Simulation summary

Calculations on the (111) surface of fluorite-type CoSi2 (Fm-3m) (12.4 Å film) with LDA yield a work function of 5.20 eV. In the lab, CoSi2 (Fm-3m) shows a work function of 4.77 eV (photoemission in ultrahigh vacuum).

With optB88-vdW, we obtain for Pd substituting for Cu in WMoCuAl5 (P4/mmm) (1 in 4) a D(E) averaged from about 0.4 eV below to about 0.4 eV above EF of 0.265 states/eV per atom.

Calculations on a Hg-on-In substitution (next to 9 Al, 4 Cu and 2 In) in CuInAl (Amm2) (doped with 25% mercury) with PBE+D3(BJ) yield a D(E) averaged from about 0.4 eV below to about 0.4 eV above EF of 0.355 states/eV per atom.

Calculations on the (110) surface of MnCo2Ni (Pmm2) (6.1 Å film) with r2SCAN+rVV10 yield a D(E) averaged from about 0.2 eV below to about 0.2 eV above EF of 0.816 states/eV per atom, a spin polarisation in the vicinity of the Fermi level of -66.74 % and a largest on-site spin moment of 3.790 μ_B.

Calculations on an Al-on-Si substitution (site 5 of 11) in PbSi11 (P3m1) (1 of 44 replaced) with PET-OMAD-S (machine-learned potential) yield a substitution energy of 0.51 eV.

With PBEsol, we obtain for a (100)-oriented PtNiAl2 surface (I4/mmm) (4.1 Å thick layer) a surface energy γ of 1.66 J/m2.

With HSEsol, we obtain for GeBi2Te4 (R-3m) a calculated max. energy gap near EF of 0.825 eV and a calculated ε(lowest unoccupied) − ε(highest occupied) of 0.825 eV. In the lab, GeBi2Te4 (R-3m) shows a band gap of 0.19 eV (trigonal).

With r2SCAN, we obtain for a (010)-oriented Fe5Co surface (Cmmm) (6.0 Å thick layer) a D(E) averaged from about 0.2 eV below to about 0.2 eV above EF of 0.784 states/eV per atom, a spin polarisation in the vicinity of the Fermi level of -64.04 % and a largest on-site spin moment of 3.004 μ_B.

With HSE06@PBE, we obtain for a neutral Se vacancy (next to 4 Cd) in Cd4Zn2S3Se3 (P3m1) (supercell size: 36 atoms) a calculated max. energy gap near EF of 1.694 eV and a calculated ε(lowest unoccupied) − ε(highest occupied) of 1.694 eV.

Calculations on a (11-20)-oriented rhombohedral BiAlO3 surface (R3c) (5.4 Å thick layer) with HSE06@PBE yield an ionization energy of 6.14 eV.

With PBE, we obtain for Sr2TiRuO6 (I4/m) an a of 5.577 Å and a lattice constant c of 7.887 Å.

Calculations on a (001)-oriented InScO3 surface (C2/m) (13.1 Å thick layer) with PBE yield an ionization energy of 6.35 eV.

Calculations on a (11-20)-oriented HgZnS2 surface (P3m1) (3.9 Å thick layer) with PBEsol yield a conduction band minimum below the vacuum level of 3.88 eV.

Calculations on a (11-20)-oriented ScCuS2 surface (P3m1) (5.6 Å thick layer) with r2SCAN (remark: doubtful: it includes the strain energy of another functional's geometry) yield a surface energy γ of 0.80 J/m2.

Calculations on B substituting for C (site 3 of 3) in ZrTa5C6 (P-3m1) (16.7% B) with PBEsol yield a D(E) averaged from about 0.4 eV below to about 0.4 eV above EF of 0.308 states/eV per atom.

Calculations on alpha-AlF3 (R-3c) with PBEsol yield an a of 4.946 Å and a lattice constant c of 12.51 Å. In the lab, it shows a = 4.92 Å (hexagonal).

With rVV10, we obtain for Pd a D(E) averaged from about 0.2 eV below to about 0.2 eV above EF of 2.159 states/eV per atom and a mean Fermi velocity ⟨vF⟩ of 2.828 10⁵ m/s.

Calculations on CoPdNi2 (C2/m) with PBE yield a D(E) averaged from about 0.2 eV below to about 0.2 eV above EF of 1.253 states/eV per atom, a mean Fermi velocity ⟨vF⟩ of 2.559 10⁵ m/s, a spin polarisation in the vicinity of the Fermi level of -75.53 % and a largest on-site spin moment of 1.876 μ_B.

Calculations on a (010) film of Ga2AlP3 (about 12 Å thick ({110} on the underlying cubic axes), with N for the outermost P) with PBE yield a conduction band minimum below the vacuum level of 4.93 eV.

With HSE03, we obtain for a (10-10)-oriented wurtzite AlAs surface (P63mc) (10.5 Å thick layer) an ionization energy of 5.67 eV. Experiment gives AlAs (F-43m) an ionisation energy of 6 eV.

Calculations on In substituting for Ag in NaAg2 (P6/mmm) (1 in 18) with PBE (remark: doubtful: it includes the strain energy of another functional's geometry) yield a substitution energy of -0.25 eV.

Calculations on HfSiO4 (Cmmm) with PBEsol yield an a of 6.330 Å, a lattice constant c of 2.945 Å, a mass density of 7.414 g/cm³, a ⟨dNN⟩ of 1.848 Å and a mean bond length at the Hf site for 6-fold coordination of 2.049 Å. As measured, HfSiO4 (hafnon, zircon type, I41/amd) has a density of 7 g/cm³.

With MACE-MPA-0+D3(BJ) (machine-learned potential), we obtain for ZnHfO3 (R3c) a Voigt–Reuss–Hill shear modulus of 78.66 GPa, a Young's modulus E in the Hill approximation of 195.5 GPa, a stiffness matrix element C11 of 235.4 GPa, a stiffness matrix element C12 of 72.02 GPa, a stiffness matrix element C13 of 75.18 GPa and a stiffness matrix element C33 of 225.0 GPa.

Calculations on a two-dimensional crystal of ZrSnS4 (P2/m) (3 layers thick) with PBE+D3(BJ) yield a cleavage energy of 0.37 J/m2.